Computed values

At the DFT (LDA) level, a neutral Hf vacancy (site 3 of 3) in MgHf3Pd4 in P4/mmm (32-atom cell, from the pure elements) (remark: doubtful: it includes the strain energy of another functional's geometry) shows a formation energy of 2.13 eV.

At the DFT-HSE06 level, the (110) surface of MoPAs in C2/m (11.8 Å film) shows a mean density of states in a window of roughly ±0.2 eV centred on EF of 0.318 states/eV per atom.

According to DFT-r2SCAN, Pt₂Sn(100) surface in I4/mmm (9.8 Å thick) has a surface energy γ of 1.40 J/m^2.

According to rVV10, anticotunnite Li₂S(010) surface (3.8 Å thick) has a valence band maximum below the vacuum level of 4.41 eV.

According to rVV10, the V_Ti⁰ defect in TiPt₃S₈ in P-3m1 (calculated in a cell of 48 atoms) has a mean density of states in a window of roughly ±0.4 eV centred on EF of 0.272 states/eV per atom.

At the DFT-PBEsol level, the (100) surface of TiWO3 in C2/m (15.6 Å film) shows a surface energy γ of 1.33 J/m^2.

At the MS0 level, SrPtGa₃ in I4mm shows a mean density of states in a window of roughly ±0.2 eV centred on EF of 0.414 states/eV per atom.

According to MACE-MPA-0+D3(BJ) (machine-learned potential), Mg2Cd2HgSeTe4 in Cm has a volume per atom of 33.1 Å^3/atom.

At the DFT-r2SCAN level, SrZnIn₃ in Fmm2 shows a volume per atom of 25.9 Å^3/atom.

At the DFT-PBEsol level, V₄Co₅(100) surface in I4/mmm (7.6 Å thick) shows a mean density of states in a window of roughly ±0.2 eV centred on EF of 1.202 states/eV per atom.

According to DFT (LDA), NiAu₂Zn₃(110) surface in P4/mmm (8.5 Å thick) (remark: doubtful) has a mean density of states in a window of roughly ±0.2 eV centred on EF of 0.400 states/eV per atom.

According to DFT-r2SCAN, the Clᵢ⁰ defect in CsCu₂Cl₂I in P2₁/m (calculated in a cell of 24 atoms) has a net spin magnetic moment per cell of 1 μ_B and a maximum local spin moment of 0.190 μ_B.

At the DFT (LDA) level, Ni₃Bi₂Te₂(110) surface in C2/m (11.3 Å thick) shows a mean density of states in a window of roughly ±0.2 eV centred on EF of 0.567 states/eV per atom.

According to MACE-MPA-0 (machine-learned potential), the Bi_Sn defect in AuSnInSe₃ in Cmcm (substituted fraction x = 1/6) has an energy of substitution of 0.23 eV.

At the DFT-HSE06 level, Ti₃Mo₂Si₃C₈ in P3m1 shows a mean density of states in a window of roughly ±0.4 eV centred on EF of 0.238 states/eV per atom.

At the HSE06+D3(BJ) level, a 2D sheet of ordered WS₁.₄Se₀.₆ in Cm (2-layer stack) shows a calculated bandgap of 1.84 eV. Measurements on WS1.4Se0.6 (alloy, P63/mmc) find an optical gap of 1.81 eV (1 layer, micro-photoluminescence peak).

At the SevenNet-l3i5 (machine-learned potential) level, Hf2Pt12AlGa in I4/mmm shows a compression modulus of 214 GPa.

According to DFT-r2SCAN, ordered Sr₂Ir₂GaSi₀.₅Ge₀.₅ in I4mm has a calculated bandgap of 0.00 eV.

At the r²SCAN+D3(BJ) level, the V_Ga⁰ defect (site 1 of 3) in In₃Ga₃Se₅Te in P3m1 (48-site supercell, all Δμ = 0 relative to the elemental phases) shows a formation energy of 2.29 eV.

At the HSE12s level, Mo₈Cr₄S₈AsSe₁₅ in P3m1 shows a calculated energy gap between occupied and unoccupied states of 0.000 eV and a maximum local spin moment of 2.920 μ_B.

At the DFT (LDA) level, Ca₂Pd in P-62m shows a mean density of states in a window of roughly ±0.2 eV centred on EF of 0.505 states/eV per atom.

At the DFT-r2SCAN level, the Zr_Y defect (6-fold site) in Y₇RuI₁₂ in R-3 (substituted fraction x = 1/14) shows an energy of substitution of 1.98 eV.

At the DFT-HSE06 level, a (001) film of ScPdIn2 (about 11 Å thick (on the ordered crystal's own axes), with Al for the outermost In) shows a mean density of states in a window of roughly ±0.2 eV centred on EF of 0.465 states/eV per atom.

At the DFT-r2SCAN level, the Ag_Mg defect in MgPtCu₄ in F-43m (substituted fraction x = 1/4) shows an energy of substitution of 1.20 eV.